Computed values

Calculations on a 2D slab of NbSe2 (niobium diselenide) [P63/mmc] (2 layers) with DFT-LDA yield a workfunction of 5.82 eV. When NbSe2 (P63/mmc) is measured, the work function is 5.9 eV. With DFT-LDA, we obtain for a sheet of TiSnSe2Te2 [Pm] (1 layer) (remark: doubtful) a workfunction of 5.62 eV. Calculations on C49 titanium disilicide(001) [Cmcm] (5.3 Å film) with r2SCAN meta-GGA yield a workfunction of 4.50 eV. Experiment gives TiSi2 (Fddd) a work function of 4 eV. Calculations on Co1 Mn2 Pd1(110) [P4/mmm] (6.2 Å film) with r2SCAN meta-GGA yield a workfunction of 4.45 eV. With GGA-PBEsol, we obtain for the (11-20) surface of Mg2Sn2As3 [R3m] (6.1 Å film) a workfunction of 4.22 eV. Calculations on a (10-10) film of Pd (about 14 Å thick) with GGA-PBE yield a workfunction of 5.20 eV. With rev-vdW-DF2, we obtain for Hf1 N2 Ti3(010) [Amm2] (3.5 Å film) a workfunction of 3.84 eV. Calculations on Ge1 Si1 Ti1(110) [F222] (6.4 Å film) with r2SCAN meta-GGA yield a workfunction of 4.71 eV. Calculations on the (100) surface of BaAl4 [I4/mmm] (11.3 Å film) with GGA-PBEsol yield a workfunction of 3.52 eV. With r2SCAN meta-GGA, we obtain for Si6 Ta2 W1(001) [C222] (6.5 Å film) a workfunction of 4.03 eV. With GGA-PBE, we obtain for Ni1 Zr2(101) [I4/mcm] (8.0 Å film) a workfunction of 2.89 eV. With optB88-vdW, we obtain for Co1 Fe2 Pd1(001) [Cmcm] (4.0 Å film) a workfunction of 4.64 eV. Calculations on the (010) surface of Mg3ZnIn2 [P-62m] (5.0 Å film) with GGA-PBE yield a workfunction of 3.94 eV. With PW91, we obtain for a (100) film of GaSn (about 11 Å thick, with Si for the outermost Sn) a workfunction of 4.40 eV. Calculations on a 2D slab of Se1 Te1 Zr1 [P3m1] (3 layers) with vdW-DF-C09 (remark: doubtful) yield a workfunction of 4.96 eV. With r2SCAN meta-GGA, we obtain for C4 Hf2 Mo1 Ti1(010) [C2/m] (4.7 Å film) a workfunction of 3.79 eV. With GGA-PBEsol, we obtain for a (11-20)-oriented surface of Ta2C (tantalum hemicarbide) [R-3m] (7.7 Å film) a workfunction of 3.96 eV. With GGA-PBEsol, we obtain for O3-sodium cobalt oxide(11-20) [R-3m] (5.8 Å film) a workfunction of 3.35 eV. With PW91, we obtain for a (100)-oriented slab of Ag1 Cu1 In4 (about 10 Å thick, with Sn for the outermost In) a workfunction of 4.29 eV. With GGA-PBEsol, we obtain for alpha-lanthanum dicarbide(110) (11.0 Å film) a workfunction of 2.53 eV. With GGA-PBEsol, we obtain for As2 Mo1 Nb1(11-20) [P-6m2] (9.5 Å film) a workfunction of 4.37 eV. Calculations on As1 B1 Ga1 Sb1(11-20) [R3m] (5.8 Å film) with WC yield a workfunction of 4.88 eV. Calculations on C1 Ge1 Si2(11-20) [R3m] (6.9 Å film) with GGA-PBE yield a workfunction of 4.46 eV. Calculations on the (001) surface of rock-salt LaSe [Fm-3m] (9.2 Å film) with GGA-PBE yield a workfunction of 2.40 eV.